crystal  symmetry  case  functional  atomic volume [Å^3/atom]  experimental value
CuPdHfGe₂  No. 119  -  r²SCAN  15.9  -
CuPtLa₂Ge₂  No. 187  -  HISS+SOC  22.7  -
V₂Hf  No. 139  -  LDA  15.3  V2Hf (Fd-3m): volume 16.54 Å³/atom (diffraction)
PdRh₂V  No. 123  -  r²SCAN  13.7  -
calcite CaCO₃  No. 167  at a pressure of 8 GPa  LDA  10.7  CaCO3 (R-3c) at ambient pressure: volume 12.26 Å³/atom (diffraction)
Al₄GaInN₄P₂  No. 8  -  r²SCAN  14.4  -
LaAgCdSb2  P3m1  -  HSE06  28.7  -
Ga₂In₃AsSb₄  No. 160  uniaxial [0001] strain of -0.75%  PET-OMAD-S (machine-learned potential)  30.7  -